compound, symmetry, case, theory, remark, result, experiment
rhombohedral V2TiC2, R-3m, -, AM05, -, density of states within about 0.2 eV of the Fermi level 0.361 states/eV per atom, -
CuGaC4N4, P-43m, -, r²SCAN, -, lattice constant a 5.811 Å; density 2.009 g/cm³; mean distance to the nearest neighbour 1.311 Å; mean distance from N to its nearest neighbour 1.154 Å, a = 5.729 Å (X-ray powder diffraction)
AlAs, -, "biaxial ε∥ = -0.5%, (111) plane", GGA-PBEsol, -, volume 22.7 Å³/atom, unstrained AlAs (F-43m): volume = 22.67 Å³/atom (diffraction)
rhombohedral ordered Ga0.2Al0.8As0.2Sb0.8, R3m, "biaxial ε∥ = -1.5%, (0001) plane", PET-MAD-S 1.6 (machine-learned potential), -, lowest optical phonon at the zone centre (negative if imaginary) 38.65 cm⁻¹, -
monoclinic InBiF4, C2/c, -, HSE06, -, volume 21.4 Å³/atom, -
monoclinic LuHg2AgSe2S2, Cm, -, GGA-PBEsol, -, bulk modulus 31 GPa, -
zinc-blende AlP, F-43m, +0.5% biaxial strain in the (110) plane, WC, -, calculated smallest direct gap 2.998 eV, "unstrained AlP (cubic, F-43m): smallest direct gap = 3.6 eV (4.2 K, at Γ point)"
orthorhombic Mo2ZrO8, -, +2% [001] uniaxial strain, GGA-PBEsol, without LO-TO splitting, highest zone-center phonon 996 cm-1, -
rhombohedral ZnK2RbCsP2, R3m, -, PET-OMat-S (machine-learned potential), -, elastic constant C44 3.55 GPa; Poisson's ratio (Hill average) 0.317; longitudinal speed of sound in a polycrystal 2.961 km/s; transverse speed of sound in a polycrystal 1.534 km/s; elastic Debye temperature 151.2 K, -
orthorhombic Ta2ZrC, Cmmm, "biaxial ε∥ = +2%, (001) plane", HSE06, -, volume 16.7 Å³/atom, -
tetragonal InAuSb2, P4/mmm, -, N12, without LO-TO splitting, highest zone-center phonon 113 cm-1, -
monoclinic ordered Mg0.5Cd0.5HOF, Pm, -, r²SCAN+D3(BJ)-ATM, -, electron effective mass 0.45 m_e, -
Rh7Ga, Fm-3m, +2.4% uniaxial strain along [001], HSE06, without LO-TO splitting, highest zone-center phonon 260 cm-1, -
HfPd5, Cmmm, -, HSE06, -, formation energy -0.78 eV/atom, -
InGa4As2Sb3, R3m, -1.5% uniaxial strain along [0001], GGA-PBEsol, -, "density of states within about 0.2 eV of the Fermi level 0.038 states/eV per atom; energy relative to the unstrained cell 1.915 meV/atom; uniaxial stress, positive in tension -1.489 GPa", -
tetragonal ordered BaZr0.5Hf0.5O3, P4/mmm, -, GGA-PBEsol, -, volume 14.5 Å³/atom, -